DFT-PBEsol predicts that VNbN2(1 1 0) (Cmc2_1, #36) (7.9 Å film) has a work function of 2.95 eV.
DFT-PBE predicts that Ga replacing Fe in FeNiB2 (Amm2, #38) (1 in 6) has a lattice constant a of 2.993 Å, a lattice constant b of 2.977 Å, a lattice constant c of 7.365 Å, a mean distance from the doped site to its 7 nearest neighbours of 2.306 Å and a change in volume per atom of 2.486 %.
DFT-PBE predicts that Al2NP(11-20) (R3m, #160) (6.9 Å film) has an ionization energy of 5.25 eV.
DFT (LDA) gives the (100) surface of In2GaP3 (I-4m2) (6.1 Å film) a calculated smallest direct gap of 0.802 eV.
DFT-PBE gives Ga substituting for Zn (site 2 of 5) in Cd2Zn5STe6 (R3m) (20% Ga) (remark: doubtful) a net spin moment of the cell of 0.112 μB and a largest spin moment on one atom of 0.032 μB.
DFT-r2SCAN gives the (100) surface of IrCoGeSi (P21) (4.6 Å film) (remark: doubtful) a work function of 4.68 eV.
DFT-PBE gives ordered NaBr0.75Cl0.25 (Pm-3m, #221) a volume of 26.4 Å³/atom.
DFT-PBE predicts that ordered Ba0.75Sr0.25Si2 (R32, #155) has a transverse speed of sound in a polycrystal of 2.911 km/s and an elastic Debye temperature of 328.4 K.
DFT-PBEsol predicts that AlBN2(0 1 0) (Pmc2_1, #26) (15.0 Å film) has a surface energy of 2.92 J/m2.
DFT-PBE gives Li2Au3Sn (C2/m, #12) a lattice constant a of 9.719 Å, a lattice constant b of 4.184 Å, a lattice constant c of 5.725 Å, a density of 11.22 g/cm³, a mean distance to the nearest neighbour of 2.803 Å and a β of the conventional cell of 113.1 °.
DFT (LDA) gives B replacing C in 2H-SiC (1 in 18) a calculated widest gap near the Fermi level of 1.923 eV and a calculated gap between filled and empty levels of 0.000 eV. When undoped SiC (2H, P63mc) is measured, the band gap is 3.2 eV.
DFT-r2SCAN predicts that a two-dimensional (2D) nanosheet of 1T'-MoTe2 (2 layers) has a work function of 4.56 eV. In experiments on MoTe2 (1T' (monoclinic), P21/m), the work function is 4.5 eV (film, UPS).
SevenNet-0 (machine-learned potential) gives ordered W0.5Mo0.5N (P3m1, #156) an energy of formation of -0.24 eV/atom.
PET-OMAD-S (machine-learned potential) predicts that In2GaAlSbAs3 (Cm, #8) has an energy of formation of -0.19 eV/atom.
MACE-MPA-0+D3(BJ) (machine-learned potential) predicts that a sheet of Mo4Se7S (R3m) (1 layer) has a cleavage energy of 0.50 J/m2.
DFT-PBE gives ordered Sn0.2Si0.8C (P3m1, #156) a calculated widest gap near the Fermi level of 0.860 eV and a calculated gap between filled and empty levels of 0.860 eV.
MACE-MPA-0 (machine-learned potential) predicts that CoNi2Cu3 (Pmmm) has a lowest optical phonon at the zone centre (negative if imaginary) of 94.28 cm⁻¹.
r²SCAN+D3(BJ) gives BiSbSeTe2 (P2/m) a hole mass (harmonic mean over directions) of 0.165 m_e.
RPBE+D3 gives a neutral As-on-B antisite in a sheet of BAs (32-atom cell) (remark: doubtful) an ionization energy of 5.09 eV.
DFT-r2SCAN gives Ge2Sb2Te5 (Cm, #8) a volume of 31.8 Å³/atom.
DFT-PBEsol gives InAlO3 (C2/m, #12) (remark: doubtful) a hole mass (harmonic mean over directions) of 4.707 m_e.
DFT-PBEsol gives CoSnO3 (R-3) (remark: doubtful: it includes the strain energy of another functional's geometry) an energy of formation of -1.26 eV/atom.
DFT-PBEsol predicts that ordered Hf0.25Zr0.75N (Pm-3m, #221) has a volume of 11.7 Å³/atom.
DFT-PBE predicts that the (001) surface of alpha-Sn (Fd-3m) (8.3 Å film, hydrogen-capped) has an electron affinity of 4.28 eV.